Within r²SCAN+U, CoInO3 [P6_3mc, No. 186] is found to have a rigidity modulus of 75 GPa and an E of 197 GPa.
Within r²SCAN, MgCuZn3 [Fm-3m, No. 225] is found to have a formation energy per atom of -0.1 eV per atom.
PAt3O4 [Fdd2, No. 43] was studied in r²SCAN+rVV10, where its crystal density equals 5.44 g/cm^3 and its energy relative to the most stable decomposition products equals 27 meV per atom.
NbGe6 [C2, No. 5] was studied in r²SCAN, where its crystal density equals 6.06 g/cm^3, its energy relative to the most stable decomposition products equals 136 meV per atom, its E_coh equals 4.25 eV per atom and its density of states at the Fermi energy equals 0.24 per eV per atom.
Nb2HgZn2Al2Si2 [Cmcm, No. 63] was studied in r²SCAN, where its crystal density equals 7.06 g/cm^3, its energy relative to the most stable decomposition products equals 73 meV per atom, its E_coh equals 3.93 eV per atom and its density of states at the Fermi energy equals 0.24 per eV per atom.
Ni2HfO4 [Pnma, No. 62] was studied in r²SCAN+U, where its maximum atomic magnetic moment μ_max equals 1.65 Bohr magnetons, its saturation magnetization equals 0.00 T and its E(lowest non-FM order) − E(FM) equals -8 meV per magnetic atom.
Ba2PbWO6 [Fm-3m] was studied in r²SCAN, where its net magnetic moment μ equals 0.0 μB/atom.
SrY3HfN5 [R3m] was studied in r²SCAN, where its net magnetic moment μ equals 0.0 μB/atom.
Within a photovoltaic cell's simulation (drift-diffusion, with HSE06's gap and AMSET on r²SCAN's bands), Pb5SnO8 [P2/m, No. 10] is found to have a η_PV (450 nm laser illumination) of 36.8 %, a fill factor under 450 nm laser illumination of 85 %, a short-circuit responsivity under a 450 nm laser of 341 mA/W and an open-circuit photovoltage under laser excitation at 450 nm of 1.27 V.
Within r²SCAN, Cu2Al2O5 [Pna2_1, No. 33] is found to have a crystal density of 5.19 g/cm^3, an energy relative to the most stable decomposition products of 109 meV per atom and an E_coh of 5.31 eV per atom.
Within r²SCAN, LiMgGaAlPbBi [P4/mmm, No. 123] is found to have a formation energy per atom of -0.1 eV per atom.
MgB [Cmcm, No. 63] was studied in r²SCAN, where its net magnetic moment μ equals 0.0 μB/atom.
FeAg [P4/mmm] was studied in r²SCAN, where its maximum atomic magnetic moment μ_max equals 3.17 Bohr magnetons, its saturation magnetization equals 1.19 T, its unsigned degree of spin polarisation at E_F equals 52 % and its E(lowest non-FM order) − E(FM) equals 47 meV per magnetic atom.
Within r²SCAN, Ca2C3 [C2/m, No. 12] is found to have a bulk elastic modulus of 85 GPa. Measurements on Ca2C3 (C2/m) find a bulk modulus of 84 GPa (monoclinic C2/m, synchrotron powder XRD on decompression).
Within r²SCAN+rVV10, BiMoS3 [P6_3mc, No. 186] is found to have a formation energy per atom of -0.5 eV per atom.
Within r²SCAN+U, orthorhombic GdTiO3 is found to have a net magnetic moment μ of 1.2 μB/atom. In experiments on it, the saturation moment per atom is 1.216 μB (single crystal, 5 K, vibrating-sample magnetometry at 9 T).